Simulation summary

| Formula | Space group | System | Theory | Remark | Result | expt. |
|---|---|---|---|---|---|---|
| WSSe | P-3m1 | sheet, 2 layers | r2SCAN+D3(BJ) | - | IP 4.7 eV | - |
| cadmoselite (CdSe) | - | (11$\bar{2}$0) surface, 8.6 Å film | PBEsol+D3(BJ) | doubtful: it includes the strain energy of another functional's geometry | surface energy γ 0.6 J m⁻² | - |
| chalcopyrite CuInSe2 | I-42d | (110) surface, 8.2 Å film | HSE | - | computed E$_g$ (direct) 1.579 eV | bulk CuInSe2 (I-42d): band gap = 1.0 eV |
| Ti-Al compound TiAl$_4$ | No. 12 | - | LDA | - | volume 15 Å³/atom | - |
| cadmium zinc sulfide Cd$_3$ZnS$_4$ | No. 25 | - | Stillinger-Weber (force field) | - | bulk modulus B 63 GPa | - |
| Ag-Au-Cu-Sn compound AgAu$_4$CuSn$_6$ | No. 146 | - | RPBE | doubtful: it includes the strain energy of another functional's geometry | energy relative to the composition-weighted average of Au$_5$CuSn$_6$ and Ag$_5$CuSn$_6$ in their R$\bar{3}$ forms -0.925 meV per atom | - |
| titanium silicide TiSi | No. 65 | under +1.2% of biaxial strain in the (100) plane | WC | - | N(E) within ~0.4 eV of E$_F$ 0.607 states/eV per atom | - |
| lead tin selenide Pb$_2$SnSe$_3$ | No. 71 | (100) surface, 4.3 Å film | r²SCAN | - | conduction band minimum below the vacuum level 3.2 eV | - |
| rock-salt AgCl | Fm-3m | (001) surface, 5.4 Å film | PBE0@PBE | - | computed E$_g$ (direct) 4.576 eV | bulk AgCl (Fm-3m): smallest direct gap = 5.1 eV (roughly, at an unstated temperature, from the absorption edge) |
| Ru-Ni-Cu-Al compound RuNiCu$_2$Al$_4$ | No. 65 | Pd$_{Cu}$, 12.5% Pd | GGA-PBE | - | lattice parameter along the a axis 5.842 Å; lattice constant b 8.507 Å; unit cell dimension c 4.229 Å; doped-site bond distance d$_{avg}$, averaged over the 14 nearest neighbours 2.758 Å; change in average atomic volume 0.596 % | - |
| Pd-Pt compound PdPt | No. 129 | (100) surface, 8.2 Å film | GGA-PBE | doubtful: it includes the strain energy of another functional's geometry | surface energy γ 1.8 J m⁻² | - |
| zinc-blende AlP | F-43m | (110) surface, 9.7 Å film | PBE+D3(BJ) | - | surface energy γ 1.2 J m⁻² | - |
| titanium tungsten silicide TiWSi$_4$ | No. 22 | (110) surface, 6.0 Å film | GGA-PBE | - | vacuum work function 4.4 eV | - |
| aluminum hydride AlH$_3$ | No. 167 | - | PET-MAD-S 1.6 (machine-learned potential) | - | heat of formation 0.0 eV atom⁻¹ | formation enthalpy = -2.73 kcal/mol (hexagonal, 298.15 K, decomposition calorimetry) |
| BaGaIn$_2$NaP$_4$ | No. 111 | - | GGA-PBEsol | doubtful: it includes the strain energy of another functional's geometry | energy relative to the composition-weighted average of NaBaIn$_3$P$_4$ and NaBaGa$_3$P$_4$ in their P$\bar{4}$3m forms -10.87 meV per atom | - |
| C$_2$Ge$_5$Si | No. 156 | As$_{Ge}$ (next to 3 Ge and 1 Si), 1 in 20 | PBE+D3(BJ) | - | N(E) within ~0.4 eV of E$_F$ 0.171 states/eV per atom | - |
| In2AlAs3 | I-4m2 | (100) surface, 6.3 Å film | r²SCAN | - | conduction band minimum below the vacuum level 4.6 eV | - |
| 4H-CSi | - | Al$_{Si}$ (site 2 of 2), 1 in 16 | LDA | doubtful: it includes the strain energy of another functional's geometry | substitutional energy 1.8 eV | - |
| Li6PtPb2 | P-62m | Ge substituting for Pb, 1 in 6 | GGA-PBEsol | doubtful | substitutional energy -0.1 eV | - |
| Al$_2$As$_5$Ga$_3$InN | No. 8 | - | GGA-PBE | - | heat of formation -0.2 eV atom⁻¹ | - |
| AlGa$_2$InN$_8$Sc$_4$ | No. 8 | - | PET-MAD-S 1.6+D3(BJ) (machine-learned potential) | - | bulk modulus B 213 GPa | - |
| gallium aluminum nitride GaAl$_2$N$_3$ | No. 156 | - | r²SCAN | - | computed largest eigenvalue gap in the neighborhood of the Fermi level 3.651 eV; computed HOMO-LUMO gap 3.651 eV | GaAl2N3 (alloy, P63mc): band gap = 4.87 eV (film, optical transmittance and reflectance) |
| GeO$_4$Sn | No. 14 | (010) surface, 4.9 Å film | GGA-PBE | doubtful: it includes the strain energy of another functional's geometry | surface energy γ 1.1 J m⁻² | - |
| HfTiSi2O8 | Imm2 | - | r2SCAN+rVV10 | - | average electron effective mass 2.14 m₀ | - |
| Co-Pd-Ni compound CoPdNi | No. 156 | (11$\bar{2}$0) surface, 5.2 Å film | GGA-PBEsol | - | vacuum work function 4.6 eV | - |
| Al$_3$BGa$_2$N$_6$ | No. 157 | - | GGA-PBEsol | - | heat of formation -1.1 eV atom⁻¹ | - |
| hafnium zirconium nitride Hf$_3$Zr$_2$N$_5$ | No. 71 | C$_{N}$ (site 3 of 3), 20% C | revTPSS | - | N(E) within ~0.4 eV of E$_F$ 0.289 states/eV per atom | - |
| zirconium telluride ZrTe$_2$ | No. 12 | - | GGA-PBEsol | - | crystallographic density D$_x$ 6.721 g/cm3; mean nearest-neighbour distance 2.880 Å; Zr–neighbour distance averaged over the 6 closest atoms 2.881 Å | ZrTe2 (P-3m1): density = 6.38 g/cm³ |
| MgZn2Se3 | P3m1 | (11-20) surface, 6.1 Å film | SevenNet-l3i5 (machine-learned potential) | - | surface energy γ 0.4 J m⁻² | - |
| lithium silver chloride LiAgCl$_2$ | No. 123 | - | GGA-PBEsol | - | computed E$_g$ (direct) 3.593 eV | - |
| Sn3S2 | P21/m | - | vdW-DF-cx | - | volume 26 Å³/atom | - |
| wurtzite CdTe | No. 186 | (11$\bar{2}$0) surface, 9.2 Å film | revPBE+D3(BJ) | - | IP 5.3 eV | CdTe (phase not stated): ionisation energy = 5.78 eV (p-type, quoted as hole affinity) |